DFT results

Calculations on Al1 C1 N1 Si1 [P3m1] (ε_biax = -1.5% in the (11-20) plane) with vdW-DF3-opt1 yield a V/N of 10 Å³ per atom. Calculations on KGaGeS4 [I-4] with vdW-DF2 yield a compression modulus of 23 GPa. Calculations on Hg1 S2 Se2 Zn3 [Pmm2] with LDA yield a compression modulus of 74 GPa. Calculations on Hf3N4 (trihafnium tetranitride) [C2/m] with r²SCAN yield a V/N of 13 Å³ per atom. When Hf3N4 (I-43d) is measured, the volume is 10.75 Å³/atom (diffraction). Calculations on Al5 Co1 La1 [P4/mmm] with PBEsol yield a min. optical phonon freq. at Γ (imag. as negative) of 141.0 cm⁻¹. With LDA, we obtain for Ca1 La1 S2 [P4/mmm] an elastic stiffness constant C13 of 23.58 GPa, an elastic stiffness constant C33 of 196.6 GPa, an elastic stiffness constant C44 of 29.16 GPa, a Voigt-Reuss-Hill Poisson ratio ν_VRH of 0.266, a polycrystalline longitudinal sound velocity of 5.707 km s⁻¹ and a shear sound speed (polycrystalline) of 3.222 km s⁻¹. Calculations on C3Si5 [I-42m] with AFQMC yield an atomisation energy per atom of 5.718 eV/atom. With PBEsol, we obtain for Cs1 N4 Rb1 V2 [F-43m] (uniaxially strained by -2% along [110]) (remark: without LO-TO splitting) a top zone-centre optical mode of 1065 cm⁻¹.